Calculated properties

| Compound | Symmetry | Case | measured | Theory | Remark | Result |
|---|---|---|---|---|---|---|
| (0001) hcp copper surface | P63/mmc, no. 194 | film 8.2 angstroms in thickness | bulk Cu (Fm-3m): band gap = 0 eV (a metal, no gap) | PBE | - | calculated electronic band gap 0.00 eV |
| zinc metasilicate (ZnSiO3) | Imm2, no. 44 | - | - | PBEsol | - | a-axis length 2.751 Å; length of lattice vector b 10.86 Å; c-axis length 5.868 Å |
| HfTa2C3 | P-3m1 | (10-10) surface, 5.5 Å film | - | PBE | - | workfunction 4.66 eV |
| (001) rutile hafnia surface | - | film 6.4 angstroms in thickness | - | WC | doubtful: it includes the strain energy of another functional's geometry | surface energy 1.72 J/m2 |
| GaAl3N4 | P3m1 | (11-20) surface, 6.3 Å film | - | HSE06@PBE | - | conduction band minimum below the vacuum level 3.04 eV |
| dihafnium sulfide (Hf2S) | P63/mmc, no. 194 | point defect Se_S, 1 out of 8 | - | optB88-vdW | doubtful | density of states within about 0.4 eV of the Fermi energy 0.423 states/eV per atom |
| (11-20) TaSiC2 surface | R3m, no. 160 | film 9.6 angstroms in thickness | - | PBE | - | density of states within about 0.2 eV of the Fermi energy 0.235 states/eV per atom |
| GeSi7 | R3 | neutral Ge vacancy, 32-atom cell, Si-rich | - | PET-OMAD-S (machine-learned potential) | - | defect formation energy 2.43 eV |